Calculated properties

With PBE+D3, we obtain for Ga2BSbP2 (P1) an effective mass of electrons of 0.26 mₑ.

Calculations on Hf2Ti2NbN5 (Imm2) with r2SCAN meta-GGA yield an electronic density of states near the Fermi level (within about 0.2 eV) of 0.416 states/eV per atom.

With DFT (PBEsol), we obtain for a neutral Ba vacancy in TiBaO3 (Pm) (30-atom cell, from the pure elements) a formation enthalpy of 8.99 eV.

With DFT (PBE), we obtain for the (110) surface of zinc-blende CdTe (F-43m) (9.4 Å film) an E_vac − E_CBM of 3.93 eV. When CdTe (F-43m) is measured, the electron affinity is 4.28 eV (p-type).

Calculations on VPO5 (C2/m) with DFT (PBEsol) yield an enthalpy of formation of -2.32 eV/atom. When VPO5 (phase not stated) is measured, the formation enthalpy is -1658.5 kJ/mol (298 K).

With DFT (PBE), we obtain for the Zn2CdTe3 (11-20) surface (P3m1) (4.5 Å film) an E_vac − E_CBM of 3.28 eV.

Calculations on AgCo (R-3m) with DFT (PBEsol) yield a magnetic moment per atom of 0.82 Bohr magnetons per atom.

With PET-MAD-S 1.6 (machine-learned potential), we obtain for TiHf5N6 (P4/mmm) an enthalpy of formation of -1.91 eV/atom.

Calculations on neutral antisite Se on the Pb sublattice in rock-salt PbSe (32-atom cell) with DFT (PBE) yield a net spin magnetization integrated over the cell of 0.004 Bohr magnetons and a maximum atom-resolved spin moment of 0.001 Bohr magnetons.

Calculations on As substituting for Te (site 1 of 4) in W3MoTe8 (P-6m2) (12.5% As) with rev-vdW-DF2 (remark: doubtful: the cells may differ in a second way, such as a distortion that only some of them made, so their differences needn't come from the stated change) yield a net spin magnetization integrated over the cell of 0.000 Bohr magnetons and a maximum atom-resolved spin moment of 0.000 Bohr magnetons.

Calculations on the RbO (100) surface (Immm) (12.5 Å film) with r2SCAN meta-GGA yield an average nearest-neighbor distance of 2.138 Å, a height difference between the highest and lowest nuclei in the film of 10.40 Å and a shortest interatomic distance of 1.516 Å.

With DFT-LDA, we obtain for a 2D sheet of LaCeTe6 (Amm2) (1 layer) (remark: doubtful) a WF of 5.08 eV.

Calculations on a 2D sheet of Al2SeS (R3m) (3 layers) with r²SCAN+rVV10 yield an IP of 5.94 eV.

Calculations on Tl3Al3P3SbAs2 (P31m) with DFT (PBE) (remark: doubtful: it includes the strain energy of another functional's geometry) yield an energy relative to the composition-weighted average of TlAlPAs and TlAlPSb in their P3m1 forms of -2.343 meV per atom.

Calculations on the (11-20) surface of ScH2Cl (P6/mmm) (7.1 Å film) with DFT (PBE) yield an E_vac − E_CBM of 4.26 eV.

Calculations on the Si3GeC2 (010) surface (Cc) (15.1 Å film) with HSEsol yield a calculated lowest direct bandgap of 1.018 eV.

Calculations on HFeO2 (Pmn2_1) with DFT (PBEsol) yield an electronic density of states near the Fermi level (within about 0.4 eV) of 0.492 states/eV per atom, a spin polarization near the Fermi level of -85.74 % and a maximum atom-resolved spin moment of 0.831 Bohr magnetons. Experiment gives HFeO2 (α (goethite), Pnma) an ordered moment of 4 μB (for Fe).

Calculations on Al2O3 (R-3) with DFT (PBEsol) yield a calculated bandgap of 5.70 eV. Experimentally, Al2O3 (phase not stated) has a band gap of 8.8 eV (approximate).

Calculations on MgZn4S3O2 (Imm2) with DFT (PBEsol) yield an effective mass of electrons of 0.17 mₑ.

With WC, we obtain for the SnMnGe (100) surface (P4/nmm) (10.8 Å film) (remark: not the ground state) a WF of 4.31 eV.

Calculations on SnSi2O6 (C222) with WC (remark: doubtful) yield a reciprocal of the direction-averaged inverse hole effective mass of 1.865 mₑ.

Calculations on a 2D sheet of MoSTe (R3m) (5 layers) with DFT-LDA (remark: doubtful) yield a WF of 3.64 eV.

With HSE06@PBE, we obtain for the ZnCdSSe (11-20) surface (P3m1) (4.1 Å film) a calculated lowest direct bandgap of 3.435 eV. Experimentally, Cd0.5Zn0.5S0.5Se0.5 (wurtzite, P63mc) has a band gap of 2.45 eV (film, 300 K, optical transmission).

With DFT (PBEsol), we obtain for the TiZrSi2 (100) surface (Pmn2_1) (5.6 Å film) a surface energy of 2.08 J m⁻².